Computed values

According to revTPSS, Li3AgH8N4 [I-4] (+1.5% (001) biaxial strain) (remark: doubtful) has a mh* (harmonic average over directions) of 2.551 mₑ.

According to PBE, SiSn [I-4m2] (remark: doubtful) has a D(E) averaged from about 0.2 eV below to about 0.2 eV above EF of 0.087 states/eV per atom.

At the PBE level, delta′-NbN ([0001] axis strained uniaxially by +3%) shows a cell volume per atom of 11.0 Å³/atom. In experiments on unstrained NbN (P63/mmc), the volume is 10.55 Å³/atom (diffraction).

At the PET-OMat-S (machine-learned potential) level, BaMgAgN [F-43m] shows a formation energy from the elements of 0.42 eV atom⁻¹.